Computed values

rock-salt mercury sulfide (No. 225), keeping the CdS lattice / CHGNet 0.3.0 (machine-learned potential) / polycrystalline shear modulus in the Voigt-Reuss-Hill approximation 9.12 GPa / modulus of elasticity (Hill average) 26.47 GPa / C$_{11}$ 117.5 GPa / C$_{12}$ 79.21 GPa / C$_{44}$ 5.27 GPa / Poisson's ratio (Hill) 0.452
scandium aluminum nitride (Sc$_{5}$AlN$_{6}$) (No. 8) / PBEsol / hole conductivity effective mass (directional harmonic mean) 0.360 m_e / polycrystalline shear modulus in the Voigt-Reuss-Hill approximation 71.96 GPa / modulus of elasticity (Hill average) 189.7 GPa / Poisson's ratio (Hill) 0.318 / polycrystalline P-wave velocity 8.567 km s⁻¹
lithium osmium calcium oxide (LiOsCa$_{2}$O$_{6}$) (No. 225), P = 6 GPa / PBEsol / D(E) averaged from about 0.2 eV below to about 0.2 eV above E$_{F}$ 0.390 states/eV per atom
yttrium cobalt boride (YCo$_{3}$B$_{2}$) (No. 191), under biaxial strain of +3% in the (0001) plane / revPBE / calculated band gap 0.0 eV; vs observed: unstrained YCo3B2 (P6/mmm): band gap = 0 eV (a metal, no gap)
delta-WN (P-6m2) / PBEsol / bulk modulus B$_{0}$ 407 GPa; vs observed: bulk modulus = 383 GPa
cubic strontium fluoride, under biaxial strain of -1.5% in the (001) plane / PBEsol / atomic volume 16 A^3/atom; vs observed: unstrained SrF2 (Fm-3m): volume = 15.54 Å³/atom (diffraction)
chromium platinum sulfide (CrPtS$_{4}$) (No. 10) / rVV10 / heat of formation -0.5 eV per atom
AlAs$_{3}$B$_{2}$ (No. 187) / PBE+D3(BJ) / atomic volume 18 A^3/atom
copper niobium oxide (CuNbO$_{3}$) (No. 161) / PBE / atomic volume 11 A^3/atom; vs observed: CuNbO3 (C2/m): volume = 13.54 Å³/atom (diffraction)
barium strontium gallium telluride (BaSrGa$_{4}$Te$_{8}$) (No. 5), uniaxial strain ∥ [001]: +1.5%, transverse dimensions constant / LDA / calculated direct band gap 0.514 eV
BCTa$_{4}$ (No. 97) / optB88-vdW / D(E) averaged from about 0.4 eV below to about 0.4 eV above E$_{F}$ 0.437 states/eV per atom
yttrium scandium nitride (YSc$_{2}$N$_{3}$) (No. 164) / PBE / unit-cell parameter a 3.287 angstrom / unit-cell edge length c 16.09 angstrom / density 4.872 g/cm^3 / average nearest-neighbor distance 2.308 angstrom / minimum first-shell distance around Y 2.388 angstrom / d$_{max}$ from Y to its first coordination shell 2.388 angstrom
Ga$_{2}$O$_{8}$Sc$_{2}$Si (No. 12) / PBEsol / ⟨d$_{NN}$⟩ (Sc site, 6-fold coordination) 2.097 angstrom
KHg intermetallic (No. 2), under biaxial strain of -1.5% in the (001) plane / MACE-MPA-0 (machine-learned potential) / atomic volume 39 A^3/atom; vs observed: unstrained KHg (P-1): volume = 36.73 Å³/atom (diffraction)
silver tin lead iodide (Ag$_{2}$SnPbI$_{6}$) (No. 83) / optB88-vdW / atomic volume 44 A^3/atom
MgGe2SnO5 (P3m1) / rVV10 / unit-cell parameter a 3.253 angstrom / unit-cell edge length c 14.80 angstrom / density 4.508 g/cm^3 / average nearest-neighbor distance 2.057 angstrom
CdPb$_{2}$SeTe$_{2}$ (No. 107), under biaxial strain of +3% in the (001) plane / PBE / E(ε) − E(0) 15.03 meV per atom / average in-plane stress (tensile positive) 2.401 GPa
ScCuS2 (P3m1), -2.4% uniaxial strain along [0001], other dimensions held / RPBE / calculated band gap 1.0 eV; vs observed: unstrained ScCuS2 (P3m1): band gap = 1.8 eV (optical absorption)
Lu2TaNbO8 (C2) / SevenNet-l3i5 (machine-learned potential) / polycrystalline shear modulus in the Voigt-Reuss-Hill approximation 64.93 GPa / modulus of elasticity (Hill average) 170.7 GPa / Poisson's ratio (Hill) 0.314 / polycrystalline P-wave velocity 5.273 km s⁻¹ / shear sound speed (polycrystalline) 2.744 km s⁻¹ / Θ$_{D}$ (elastic) 398.6 K
manganese palladium telluride (MnPdTe$_{2}$) (No. 164), -1% uniaxial deformation along [0001] / PBEsol / calculated band gap 0.0 eV
lithium copper fluoride (LiCu$_{2}$F$_{5}$) (No. 63), -1.2% uniaxial deformation along [001] / MACE-MPA-0 (machine-learned potential) / E(ε) − E(0) 0.445 meV per atom / σ (uniaxial, tension positive) -0.940 GPa
indium gallium selenide (In$_{2}$GaSe$_{3}$) (No. 71), keeping the In$_{2}$GaTe$_{3}$ lattice / r2SCAN / D(E) averaged from about 0.2 eV below to about 0.2 eV above E$_{F}$ 0.321 states/eV per atom
hexagonal manganese telluride, under biaxial strain of -2% in the (0001) plane / SCAN / largest local magnetic moment (spin contribution) 4.130 μ_B; vs observed: MnTe (P63/mmc): ordered moment = 4.62 μB (for Mn, at 2 K, by neutron diffraction, on a single crystal)
In2PSb (R3m), at 1 GPa / PBEsol / volumetric change -1.792 %